Computed values

When Rb2K2BeAsP (R3m) (-1% uniaxial strain parallel to [11-20]) is calculated with r2SCAN, the energy difference ΔE with respect to the unstrained lattice is 0.271 meV per atom and the applied uniaxial stress (σ > 0 for tension) is -0.246 GPa.
We ran BEEF-vdW on ScCd2 intermetallic (P6/mmm) and found that its volume is 23 Å3/atom.
We ran HSE06 on LaCeIr2Ga6 (Amm2) and found that its volume is 20 Å3/atom.
We ran B3LYP on Mg3Se2Te (Imm2) and found that its calculated band gap is 3.3 eV.
When PbGe3O8 (Cmmm) is calculated with LDA (remark: without LO-TO splitting), the highest optical phonon frequency at Γ is 808 cm-1.
Experimentally, MoP (P-6m2) has a volume of 14.35 Å³/atom (diffraction). We ran LDA on MoP (molybdenum phosphide) (Pnma) and found that its volume is 14 Å3/atom.
When GaAlBAs3 (P3m1) (at 10 GPa) is calculated with r2SCAN0, the calculated E_g^dir is 2.262 eV.
We ran MACE-MPA-0 (machine-learned potential) on Tl6AsPO8 (P3) and found that its bulk elastic modulus is 8 GPa.
When LaY2Cu (P4mm) is calculated with r2SCAN, the ΔE_f is 0.0 eV per atom.
We ran PBEsol on Cu2FeSiS4 (I-42m) (remark: not the ground state) and found that its min. optical phonon freq. at Γ (imag. as negative) is 89.32 cm-1.
We ran PBEsol on the thallium thorium tin sulfide Tl2ThSnS4 (P2/m) (remark: doubtful) and found that its static dielectric constant ε_0 is 42.
When In2BN2P (Imm2) is calculated with r2SCAN, the ΔE_f is -0.2 eV per atom.
We ran vdW-DF-cx on the strontium zinc fluoride SrZn2F6 (C2/m) (+2.4% (001) biaxial strain, out-of-plane dimension fixed) and found that its calculated band gap is 4.7 eV.
When Ca3MgPSbI2 (Pm) (cell parameters taken from Ca3MgPAsI2) is calculated with PBEsol, the min. optical phonon freq. at Γ (imag. as negative) is 47.41 cm-1.
We ran PBEsol on Zn3TiRh4 intermetallic (P4/mmm) and found that its electronic DOS in a window of about ±0.2 eV centered on the Fermi energy is 0.362 states/eV per atom, its Voigt–Reuss–Hill shear modulus is 86.81 GPa, its Hill-averaged Young's modulus is 228.8 GPa, its elastic modulus C11 is 340.4 GPa, its elastic modulus C12 is 119.0 GPa and its elastic modulus C13 is 168.5 GPa.
We ran r2SCAN on Au2InSn (I-4m2) (on the lattice of Au2PdSn) and found that its electronic DOS in a window of about ±0.2 eV centered on the Fermi energy is 0.321 states/eV per atom, its average electron speed at the Fermi level is 11.53 10⁵ m/s, its intraband plasma frequency ω_p (isotropic average) is 8.560 eV, its unscreened plasma energy in the basal plane is 8.728 eV, its Drude ħω_p (c-axis component) is 8.213 eV and its ρ_0λ averaged over transport directions is 8.339 10⁻¹⁶ Ω m².
When InAl2NP2 (Imm2) (-1.5% (001) biaxial strain) is calculated with r2SCAN, the longest P–X distance (X = first-shell neighbor) is 2.526 Å and the lattice strain perpendicular to the (001) planes is 1.654 %.
We ran r2SCAN on Ca8AgPd3 (P422) (remark: doubtful: the k-mesh, or the interpolation on it, may be too coarse) and found that its unit-cell edge length a is 7.182 Å and its cell length c is 6.618 Å.
When ordered Ba2ZnSb0.5As0.5Bi (Cm) (cell parameters taken from Sr4Zn2SbAsBi2) is calculated with HSE06, the calculated E_g^dir is 0.672 eV.
We ran OFR2 on ZrGe (zirconium monogermanide) (Cmcm) (+3% (001) biaxial strain) and found that its electronic DOS in a window of about ±0.2 eV centered on the Fermi energy is 0.364 states/eV per atom, its average electron speed at the Fermi level is 4.159 10⁵ m/s, its energy difference ΔE with respect to the unstrained lattice is 19.82 meV per atom and its average in-plane stress (tensile positive) is 6.082 GPa.
We ran WC on ordered Sn0.5Ge0.5 (F-43m) (at p = 0.5 GPa) and found that its volume is 28 Å3/atom.
When In3AsS3 (Cm) (+1.5% uniaxial strain parallel to [001]) is calculated with HSE06, the calculated E_g^dir is 1.174 eV, the energy difference ΔE with respect to the unstrained lattice is 0.984 meV per atom and the applied uniaxial stress (σ > 0 for tension) is 0.747 GPa.
When Mg3AsClI2 (Pm) is calculated with r2SCAN, the electron effective mass is 0.29 m0.
We ran PBEsol on Cu3Au-type Ni3Sn (+1.6% strain along [001], no Poisson relaxation) (remark: without LO-TO splitting) and found that its highest optical phonon frequency at Γ is 255 cm-1.